| Formula | Space group | Method | Result | observed |
|---|---|---|---|---|
| genthelvite (Be$_{3}$O$_{12}$SSi$_{3}$Zn$_{4}$) | - | r2SCAN shifted to the HSE06 gap | refractive index at long wavelengths 1.71; electronic permittivity 2.94; refractive index at 589 nm 1.73; Abbe number 53; onset of direct absorption at 1 per μm 5.99 eV; computed onset above band gap 0.14 eV | - |
| TlPaOS2 | P4/mmm | r2SCAN | quadrupole coupling size (O) 0.447 MHz; highest NQR line (O) 0.134 MHz; field gradient Vzz (S) 2.61 ×10²¹ V/m²; field gradient's asymmetry (S) 0.73; quadrupole coupling size (S) 4.38 MHz; highest NQR line (S) 2.38 MHz | - |
| O$_{2}$Ta | I4$_{1}$/a | GW (G₀W₀@r2SCAN) | computed band gap 0.91 eV | O2Ta (P42/mnm): band gap 0.3 eV (film, spectroscopic ellipsometry) |
| NiPd$_{3}$Te$_{8}$ | C2/m | r2SCAN+rVV10 | absorption of a small sphere in water (400 to 700 nm) 16 μm²/μm³; absorption of a small sphere in water (700 to 1350 nm) 3.1 μm²/μm³ | - |
| Cs3Al2Bi3 | P21/m | r2SCAN+rVV10 shifted to the HSE06 gap | computed onset above band gap 0.04 eV; onset of direct absorption at 10 per μm 1.92 eV; direct absorption at 589 nm 16 per μm; efficiency of an ideal solar cell 0.5 μm thick by direct absorption 30.5 % | - |
| monoclinic Dy2Fe2Si2C | C2/m | r2SCAN | resistivity times mean free path along worst axis 70.6 ×10⁻¹⁶ Ω m² | - |
| BiFMgSr | P4/nmm | r2SCAN+rVV10 | electron mass (in the ab plane) 0.20 m_e; electron mass (along c) 1.0 m_e | - |
| Cl$_{6}$CrRb$_{3}$ | R-3c | r2SCAN+U+rVV10 shifted to the HSE06 gap | onset of direct absorption at 1 per μm 4.35 eV; computed onset above band gap 0.15 eV; onset of direct absorption at 10 per μm 4.77 eV; direct absorption at 589 nm 0.00 per μm; efficiency of an ideal solar cell 0.5 μm thick by direct absorption 0.0 % | - |